Simulation summary

HSE06 gives calcite-type gallium borate (R-3c, #167) a volume of 8.6 Å3/atom. As measured, it has a volume of 8.53 Å³/atom (100 K, diffraction). r²SCAN+U predicts that Na3Co2AlO6 (P-3m1, #164) has a volume of 9.3 Å3/atom.